DFT results

ZrTe₂ in #164 by vdW-DF -> heat of formation -0.96 eV per atom; vs experimental value: formation enthalpy = -294.1 kJ/mol (powder, 298.15 K, fluorine combustion calorimetry)